Computed values

Cs₃Au₃P₂ [R3̄m]
functional: rev-vdW-DF2
remark: without LO-TO splitting
highest-frequency Γ mode without LO–TO splitting: 306 1/cm

Nb2WC2 [R3m]
functional: OFR2
average DOS within approximately ±0.2 eV of the Fermi level: 0.505 states/eV per atom

HfZrPt₂Se₄Te₄ [C2/m]
functional: HSE12
calculated bandgap energy: 0.0 eV

FrPdS2 [Cmcm]
functional: DFT (PBEsol)
remark: without LO-TO splitting
highest-frequency Γ mode without LO–TO splitting: 369 1/cm

hcp aluminum, -0.8% strain applied along the [0001] axis
functional: HISS
mean atomic volume: 16 Å3/atom
expt.: unstrained Al (Fm-3m): volume = 16.41 Å³/atom (diffraction)

SrMgZnAgSi₂ [Cm]
functional: HSE06 hybrid DFT
calculated bandgap energy: 0.0 eV

Cd3Sn3BiAs2Sb3 [Cm]
functional: HSE06 hybrid DFT
formation energy from the elements: -0.1 eV/atom

Ti₄PtZn [P4/mmm]
functional: DFT (PBEsol)
remark: without LO-TO splitting
highest-frequency Γ mode without LO–TO splitting: 313 1/cm

MgCdSSe [Pmm2], at 1.5 gigapascals
functional: DFT (PBEsol)
mean atomic volume: 25 Å3/atom

HfSnS₄ [Pnc2]
functional: HSE06 hybrid DFT
excess enthalpy over a mechanical mixture of Pbcn SnS₂ and Pbcn HfS₂: 10.51 meV/atom

Sn6GeSi3 [R3m]
functional: HSE12
remark: doubtful: the k-mesh, or the interpolation on it, may be too coarse
average DOS within approximately ±0.2 eV of the Fermi level: 0.037 states/eV per atom

RhIn2 [Cmc21], -3% uniaxial strain along [001]
functional: DFT (PBEsol)
lowest optical-branch frequency at the BZ center (negative for an imaginary mode): 25.65 1/cm